{"compound": "face-centered cubic rhodium", "method": "rev-vdW-DF2", "C33 [GPa]": 434, "C44 [GPa]": 194, "C66 [GPa]": 194, "measured": "C44 = 184 GPa (fcc, 300 K)"}
{"compound": "brucite Mg(OH)2", "space_group": "P-3m1", "method": "vdW-DF-cx", "C33 [GPa]": 66.0, "C44 [GPa]": 27.8, "C66 [GPa]": 57.5, "measured": "C33 = 46.3 GPa (brucite, trigonal, single crystal, 300 K, Brillouin scattering), C44 = 21.7 GPa (brucite, trigonal, single crystal, 300 K, Brillouin scattering)"}
{"compound": "NdScO3", "space_group": "Pnma", "method": "SCAN", "polycrystalline shear modulus G [GPa]": 90.0, "orientation-averaged Young's modulus [GPa]": 231, "polycrystalline Poisson's ratio ν": 0.282, "C11 [GPa]": 290, "C12 [GPa]": 115, "C13 [GPa]": 132}
{"compound": "jamesonite Pb4FeSb6S14", "method": "B3LYP", "remark": "it relaxed far from the starting structure; in its own antiferromagnetic order", "net magnetization [μB per atom]": 0.0}
{"compound": "B1 cesium fluoride", "method": "DFT-LDA", "high-frequency dielectric constant": 2.53, "measured": "electronic permittivity = 2.16 (293 K)"}
{"compound": "Sr3Cr2O8", "space_group": "R-3m", "method": "r2SCAN meta-GGA", "calculated band gap [eV]": 0.0}
{"compound": "C15 LuRh2", "space_group": "Fd-3m", "method": "DFT (PBEsol)", "formation energy from the elements [eV/atom]": -0.7}
{"compound": "Ni3Sn4", "space_group": "C2/m", "method": "OFR2", "cell volume per atom [Å³/atom]": 17, "measured": "volume = 17.86 Å³/atom (diffraction)"}